Simulation summary

monoclinic HfO2 (P21/c), N on O's site next to a vacancy of O
functional: PBE0
remark: the host may rearrange around N_O–v_O(+5); the host may rearrange around N_O(+3)
complex binding energy (positive = bound) for N_O (q = +3) + V_O (q = +2) ⇌ (N_O–V_O) (q = +5): -0.60 eV

Mn2CoGa (#44), (101) slab, half a layer of Mn termination above Co
functional: r²SCAN
workfunction: 3.71 eV

monoclinic BaBiO3 (#12), (20-1) slab, half a layer of Bi termination above 2 O, from the bulk band edges
functional: HSE
CBM depth below vacuum: 2.92 eV

La2IrO5 (I4/m), (121) surface, ending in O over O and LaIrO
functional: r²SCAN
direction-averaged surface stress (tensile positive): 0.6 N/m

AgPO3 (#14), Cd dopant on an Ag site (CdAg)
functional: r2SCAN with HSE06 band edges
number of unpaired electrons in the +1 charge state: 0.00
number of unpaired electrons in the 0 charge state: 1
number of unpaired electrons in the -1 charge state: 0.00

BiInS3 (#11), interstitial H atom (H_i)
functional: HSE
(+/−) thermodynamic transition level above the valence band edge: 1.73 eV
(+/−) thermodynamic transition level below the conduction band edge: 0.24 eV

Ta2MoO6 (#12), (310) slab, Mo termination above O (out of TaO), O, O, Ta (out of TaO) and O
functional: r²SCAN
surface energy γ: 1.08 J/m^2

BiGaTeO6 (#149), Ga-on-Te antisite (GaTe)
functional: r2SCAN with HSE06 band edges
zero-phonon line energy E_ZPL for capture of an electron by the defect with charge -2: 2.88 eV
dFC (electron capture, initial charge state -2): 1.28 eV
average vibrational quantum for electron capture by a centre of charge -2: 42 meV
lower-bound estimate of the Huang–Rhys parameter S for electron trapping in charge state -2: 30.6
classical barrier for electron capture by multiphonon emission at a center of charge -2: 0.50 eV
photoluminescence peak energy for radiative recombination of a conduction-band electron with the defect in charge state -2: 1.60 eV

AgZnGaS3 (#8), Zn-on-Ga antisite (ZnGa)
functional: r2SCAN with HSE06 band edges
remark: further charges may be stable
number of unpaired electrons in the 0 charge state: 1
number of unpaired electrons in the -1 charge state: 0.00

orthorhombic Y2W3O12 (Pbcn), (100) surface, ending in O over O and WO
functional: r²SCAN
calculated surface bandgap Eg: 4.61 eV

In2AsP (I-42d), O on As's site, in the growth that favours it most
functional: r2SCAN+rVV10 with HSE06 band edges
defect formation energy at mid-gap: 1.60 eV

ZrRu3C (#221), (100) slab, Ru2C termination above ZrRu
functional: r²SCAN
workfunction: 5.02 eV

FeTe2O5Br (#14)
functional: r2SCAN+U+rVV10
average volume per atom: 16.6 Å³/atom
measured: volume = 16.67 Å³/atom (291 K, diffraction)

AlN, Si–vacancy defect pair (SiAl–VAl)
functional: HSE
remark: v_Al can rearrange into a lower defect
complex binding energy (positive = bound) for Fermi energy at the valence band edge: -0.43 eV
complex binding energy (positive = bound) for Fermi energy at mid-gap: 1.78 eV
complex binding energy (positive = bound) for Fermi energy at the conduction band edge: 1.71 eV
complex binding energy (positive = bound) for neutral pair from neutral constituents: 4.61 eV

Ti2Ge3Si (#20), dilute B dopant on a Si site (BSi)
functional: r²SCAN
enthalpy of solution at saturation: 2.55 eV
ΔV on adding the solute: -5.8 Å³ per solute atom

Hf2Pd2AlSb (#122), Sn dopant on a Sb site (SnSb), in the growth that favours it most
functional: r2SCAN with HSE06 band edges
formation energy in the 0 charge state with the Fermi level at the valence band maximum: 0.72 eV
formation energy in the -1 charge state with the Fermi level at the valence band maximum: 0.77 eV

BaMg2Si2O7 (C2/c), (110) surface, ending in half a plane of O over O, from the bulk band edges
functional: HSE
CBM depth below vacuum: 1.52 eV

Ti2CoPd (#123), (100) slab, 2 Ti termination above CoPd and, on the other side, CoPd termination above 2 Ti
functional: r²SCAN
average surface energy: 2.12 J/m^2
mean direction-averaged surface stress (tensile positive): 1.9 N/m

ErO(OH) (P21/m), (100) surface, ending in H over 2 O
functional: r²SCAN
displacement of surface hydrogen atoms away from the middle of the slab: -0.04 angstrom

L12 TiPd3, (110) slab, 2 Pd termination above TiPd
functional: r²SCAN
workfunction: 4.34 eV

Ba5Ta4O15 (#164), (01-11) slab, O termination above Ba, from the bulk band edges
functional: r²SCAN
CBM depth below vacuum: 0.11 eV

Cu2PSe4 (#121), (001) slab, half a layer of P termination above 2 Se
functional: r²SCAN
displacement of surface phosphorus atoms away from the middle of the slab: -0.59 angstrom

Bi4Se3S3 (Pmc21), self-trapped electron
functional: r2SCAN+rVV10
remark: no self-trapped carrier was found
polaron self-trapping energy: 0.00 eV

Hf3AlN (#63), (130) slab, Al termination above 3 Hf
functional: r²SCAN
displacement of surface aluminum atoms away from the middle of the slab: 0.04 angstrom

Ag2In2Se3S (C2), Sr on Ag's site
functional: HSE
(+/0) thermodynamic transition level above the valence band edge: 1.15 eV
(+/0) thermodynamic transition level below the conduction band edge: 0.01 eV

MgSeO4 (#62), Cl dopant on an O site (ClO), site 4c at 0.12 0.25 0.79, in equilibrium with the phases into which the crystal would decompose
functional: r2SCAN with HSE06 band edges
remark: further charges may be stable
formation energy in the +1 charge state with the Fermi level at the valence band maximum: 0.08 eV
formation energy in the 0 charge state with the Fermi level at the valence band maximum: 3.16 eV
formation energy in the -1 charge state with the Fermi level at the valence band maximum: 6.08 eV

Mg2GeSiN4 (#31), Ge-on-Mg antisite (GeMg)
functional: HSE
remark: further charges may be stable
(2+/0) thermodynamic transition level above the valence band edge: 3.03 eV
(2+/0) thermodynamic transition level below the conduction band edge: 0.94 eV

BaIr2In9 (#191), (0001) slab, half a layer of In termination above BaIr2In3
functional: r²SCAN
direction-averaged surface stress (tensile positive): -0.1 N/m

Hg2Cd3SeS4 (I-4m2), (100) surface, ending in Hg2Cd3SeS4 over Hg2Cd3SeS4
functional: r2SCAN+rVV10
direction-averaged surface stress (tensile positive): 0.2 N/m

LaSi3N5 (#19), (001) slab, N termination above LaSiN
functional: r²SCAN
surface energy γ: 2.22 J/m^2

L12 Mg3In (#221), (110) slab, half a layer of Mg termination above MgIn
functional: r²SCAN
workfunction: 3.65 eV

Ge, Si–Li defect pair (Si_Ge–Li_i)
functional: HSE
spin magnetic moment in the +1 charge state: 0 Bohr magnetons